Task: estimate the HSE result for HgCd2S2Se [P3m1, #156] ((0001)-plane biaxial strain: -2.4%).
Answer: computed smallest direct gap 1.145 eV

Task: estimate the r²SCAN result for paratellurite (tellurium dioxide).
Answer: computed smallest direct gap 3.372 eV
Measurements on it find a smallest direct gap of 3.79 eV (alpha-TeO2 (paratellurite), powder, diffuse reflectance spectroscopy).

Task: estimate the LAK result for half-Heusler titanium cobalt antimonide ((111)-plane biaxial strain: -2%).
Answer: computed smallest direct gap 1.944 eV

Q: What does GW (G₀W₀@PBE) give for antifluorite beryllium carbide (+3% uniaxial strain parallel to [110])?
A: The computed smallest direct gap is 4.873 eV.